1. hexagonal InGaO<sub>3</sub>: HSE06 volume 11 Å³ per atom; vs experiment: volume = 11.42 Å³/atom (diffraction)
2. MnAs<sub>2</sub>O<sub>6</sub> [P-31m], temperature: 300: Boltzmann equation in PET-OMat, on a structure that the potential relaxed and DFT didn't (remark: without scattering by spins) lattice thermal conductivity along b at 300 K by the Boltzmann equation in a learned potential 13.29 W/(m K), lattice thermal conductivity along c at 300 K by the Boltzmann equation in a learned potential 5.45 W/(m K)